Simulation summary

| Compound | Space group | Case | Theory | Remark | Electron affinity (EA) [eV] | experimental value |
|---|---|---|---|---|---|---|
| Sn4S7Se | Cm, #8 | isolated sheet, number of layers: 1 | PBE+D3 | doubtful | 5.42 | - |
| InGa2P3 (010) | Imm2, #44 | thickness t = 17.7 Å | HSE06@PBE | - | 4.19 | - |
| CaAgAs (11-20) | P63/mmc, #194 | thickness t = 11.1 Å | TPSS | - | 3.99 | - |
| Li3PS2Se2 | P-421m | (100) surface, 15.4 Å film | WC | - | 4.12 | - |
| zinc-blende InP | F-43m | (110) surface, 8.4 Å film | HSE06@PBE | - | 3.78 | electron affinity 4.4 eV ((110) face, derived from the photoelectric threshold) |
| SiO2 (silica) | - | (001) surface slab, ca. 9 Å thick | HSE06@PBE | - | 3.93 | - |
| ilmenite magnesium titanate (0001) | - | thickness t = 13.9 Å | GGA-PBEsol | - | 2.34 | - |
| InAlN2 (11-20) | P3m1, #156 | thickness t = 8.3 Å | GGA-PBEsol | - | 4.35 | - |
| rock-salt barium selenide (110) | - | thickness t = 11.6 Å | PBEsol+D3 | - | 2.32 | BaSe (cubic, Fm-3m): electron affinity 0.95 eV (298 K) |
| SnSiS2Se2 | - | isolated sheet | GGA-PBE | doubtful | 5.55 | - |
| zinc-blende CdTe | F-43m | (110) surface, 4.7 Å film | GGA-PBE | - | 3.46 | CdTe (cubic, F-43m): electron affinity 4.28 eV |
| InGaP2 (11-20) | P3m1, #156 | thickness t = 6.1 Å | HSE06 | - | 4.16 | - |
| InSb3Se2Te4 | Pm, #6 | isolated sheet, number of layers: 1 | r2SCAN+D4 | doubtful | 4.44 | - |
| CsPbBr3 (cesium lead bromide) | I4/mcm, #140 | (100) facet, thickness t = 16.2 Å | PBE+D3 | - | 3.50 | - |
| rock-salt cesium fluoride (110) | Fm-3m, #225 | thickness t = 17.1 Å | HSE06 | - | 0.83 | - |
| CdI2-type hafnium diselenide | - | isolated sheet, 3-layer slab | GGA-PBE | - | 5.06 | - |